First-principles data

With r2SCAN+rVV10, we obtain for orthorhombic Ba2 Bi1 Nb1 O6 in Amm2 a directionally averaged hole effective mass (harmonic mean) of 0.274 m_e.

Calculations on Al3InN4 in Pm-3m (at 3 GPa) with LDA yield an average volume per atom of 9 Å^3/atom.

Calculations on tetragonal B2 Hf1 Zr1 in P4/mmm with PBEsol yield a calculated VBM–CBM gap of 0.0 eV.

Calculations on rhombohedral C5 Ta3 W2 in R-3m (at 2 GPa) with r2SCAN yield a calculated VBM–CBM gap of 0.0 eV.

With PBE, we obtain for monoclinic Nb2 S5 Se2 Te1 W2 in Pm a density of states N(E) averaged over approximately EF ± 0.4 eV of 0.339 states/eV per atom.

Calculations on SnSiO4 in F-43m with LDA yield a Voigt-Reuss-Hill Poisson ratio ν_VRH of 0.394, a longitudinal wave speed cL in a polycrystal of 7.299 km s⁻¹, a vt (polycrystal) of 3.055 km s⁻¹ and a ΘD (elastic) of 369.7 K.

Calculations on SnSi7 in R3m (+2% biaxial strain in the (0001) plane) with PBE yield a calculated Eg^dir of 0.192 eV.

Calculations on TaNb4N5 in Cm (+1.5% biaxial strain in the (001) plane) with r2SCAN yield an average volume per atom of 11 Å^3/atom.

Calculations on trigonal Hf1 S4 Ti1 in P-3m1 (-1.2% uniaxial strain along [0001]) with r2SCAN+rVV10 (remark: without LO-TO splitting) yield a highest-frequency Γ mode without LO–TO splitting of 366 cm^-1.

With r2SCAN, we obtain for NiSiN2 in P3m1 a density of states at the Fermi level of 0.547 states/eV per atom and a ⟨vF⟩ of 2.680 10⁵ m/s.

With revPBE+D3(BJ), we obtain for trigonal Cd1 S4 Zn3 in P3m1 (+4.5% shear strain between [0001] and [11-20]) a calculated Eg^dir of 1.602 eV. Measurements on Cd0.25Zn0.75S (alloy, P63mc) find a band gap of 3.2 eV (film, optical absorption).

Calculations on Na2LiOs2O6 in R-3 with AM05 yield a density of states N(E) averaged over approximately EF ± 0.4 eV of 0.425 states/eV per atom, a spin polarization near EF of 8.99 % and a largest single-site spin moment (m_max) of 0.196 Bohr magnetons.

With r2SCAN, we obtain for pyrochlore La2Ti2O7 in Fd-3m (+1% biaxial strain in the (001) plane) a ΔE vs. the undeformed cell of 2.537 meV atom⁻¹ and an average in-plane stress (tensile positive) of 3.119 GPa.

Calculations on TaWN2 in P4/mmm with PBEsol yield a ρ_calc of 15.91 g/cm^3, a mean distance to the closest neighbouring atom of 2.161 Å, a unit-cell parameter a of 3.080 Å, a unit-cell parameter c of 4.322 Å and a W-site bond length averaged over the 6 nearest neighbours of 2.172 Å.

Calculations on SnGeSi8 in R3m with HSEsol yield a calculated VBM–CBM gap of 0.5 eV.

Calculations on NbS2Cl2 in C2/m (-0.8% uniaxial strain along [100]) with HSE06@PBE yield a calculated Eg^dir of 2.329 eV.

With LDA, we obtain for trigonal C1 Sn6 in P-31c (on the lattice of Sn6O) (remark: doubtful) a density of states N(E) averaged over approximately EF ± 0.4 eV of 0.524 states/eV per atom.

With PBE, we obtain for rutile-type FeF2 (+0.5% uniaxial strain along [001]) a magnetic moment per atom of 0.0 Bohr magnetons per atom. In the lab, FeF2 (amorphous) shows a saturation moment per atom of 1.3 μB (film, approximate; saturated at high field, below 21 K, magnetization).

Calculations on tetragonal N2 Sc1 Ti1 in P4/mmm with PET-OMat-S (machine-learned potential) yield an average volume per atom of 10 Å^3/atom.

Calculations on Si4C3Ge in Cm (-1% uniaxial strain along [001]) with PBEsol yield an average volume per atom of 12 Å^3/atom.

Calculations on monoclinic Hf1 Mo3 N4 in P2/m with WC yield an average volume per atom of 10 Å^3/atom.

With r2SCAN, we obtain for tetragonal Cd1 Pb1 Te2 in I4/mcm a heat of formation of -0.4 eV per atom.

With rev-vdW-DF2, we obtain for WBiI in P-6m2 a heat of formation of 0.6 eV per atom.

With r2SCAN+rVV10, we obtain for orthorhombic Hg1 O3 Pb1 in Cmcm (remark: doubtful) a density of states N(E) averaged over approximately EF ± 0.2 eV of 0.064 states/eV per atom.